First-principles data

At the PET-OMat-S (machine-learned potential) level, the (100) surface of WAlO4 [Cmmm] (9.5 Å film) shows a surface energy of 2.66 J/m2.

At the DFT (r2SCAN) level, Re at the vanadium position (Re_{V}) in A15 V3Pd (substituted fraction x = 1/24) shows a density of states within about 0.4 eV of the Fermi level of 1.245 states/eV per atom.

At the PET-OMat-S (machine-learned potential) level, a (10-10) slab of LuAuIn [P-62m] (6.7 Å thick layer) shows a surface energy of 1.09 J/m2.

At the HSE03 level, Sb at the Ta position (Sb_{Ta}) (site 3 of 3) in Ta5NbN3 [R3] (substituted fraction x = 1/20) shows a density of states within about 0.4 eV of the Fermi level of 0.387 states/eV per atom.

At the DFT (PBEsol) level, a (010) slab of Y4N2STe2 [C2/m] (7.9 Å thick layer) shows a surface energy of 1.03 J/m2.

According to hybrid DFT (HSE06), YNbO4 [P2/c] has a calculated widest gap near the Fermi level of 4.977 eV and a calculated gap between filled and empty levels of 4.977 eV. In experiments on YNbO4 (monoclinic fergusonite, C2/c), the band gap is 4.55 eV (powder, UV-vis diffuse reflectance).

According to MACE-MPA-0 (machine-learned potential), AgZn2GaO4 [Fmm2] has a volume of 13.2 Å³/atom.

According to rVV10, Pb4SnGeBr12 [C2/m] has a bulk modulus of 19 GPa.

At the PBEsol+DMFT level, Mn6SiGeC2 [I-42m] shows a largest lasting moment of a d shell in the paramagnet of 0.902 μB, a largest instantaneous moment of a d shell of 2.141 μB and a mass enhancement of the quasiparticles of 2.343.

At the r²SCAN+D3(BJ)-ATM+SOC level, a neutral Zr-site vacancy (V_{Zr}) in ZrNb5N6 [R32] (48-atom cell, μ_i = μ_i(pure element)) (remark: doubtful: it includes the strain energy of another functional's geometry) shows a formation energy of 3.46 eV.

According to HISS, a two-dimensional (2D) nanosheet of Hf2TiS5Se [Cm] (2-layer slab) has a calculated smallest direct gap of 1.701 eV.

According to HSEsol, the (001) surface of CoAgCu [C2/m] (13.5 Å film) (remark: doubtful: the cells may be in different spin or electronic states, so their differences needn't come from the stated change) has a net magnetic moment of 0.65 μB/atom.

At the hybrid DFT (HSE06) level, a neutral W-on-Ir antisite (W_{Ir}) (site 3 of 4) in W2Ir9Pt [P4/mmm] (48-atom cell, μ_i = μ_i(pure element)) (remark: doubtful: it includes the strain energy of another functional's geometry) shows a formation energy of 0.70 eV.

According to DFT (PBEsol), a (010) slab of Ag2CuZn3 [Cmmm] (6.3 Å thick layer) has a work function of 4.57 eV.

According to DFT (PBEsol), Cd at the Pd position (Cd_{Pd}) in Y3Ir2Pd [C2/m] (substituted fraction x = 1/4) has a substitution energy of 1.21 eV.

At the hybrid DFT (HSE06) level, a (11-20) slab of HfPd4Al3 [R-3m] (6.6 Å thick layer) shows a density of states within about 0.2 eV of the Fermi level of 0.328 states/eV per atom.